When ZrSiS4 (Cmmm) is calculated with LDA, the V/N is 19.0 Å³/atom.
When CdZnO2 (P4/mmm) is calculated with rev-vdW-DF2, the V/N is 12.3 Å³/atom.
Experimentally, GaTi2 (P63/mmc) at ambient pressure has a volume of 16.15 Å³/atom (diffraction). When GaTi2 (P63/mmc) (pressurized to 5 GPa) is calculated with PBEsol, the V/N is 15.1 Å³/atom.
Experimentally, unstrained TiSO5 (Pnma) has a volume of 12.95 Å³/atom (298 K, diffraction). When TiSO5 (Pnma) (ε_biax = +0.8% in the (001) plane) is calculated with PBEsol, the V/N is 13.9 Å³/atom.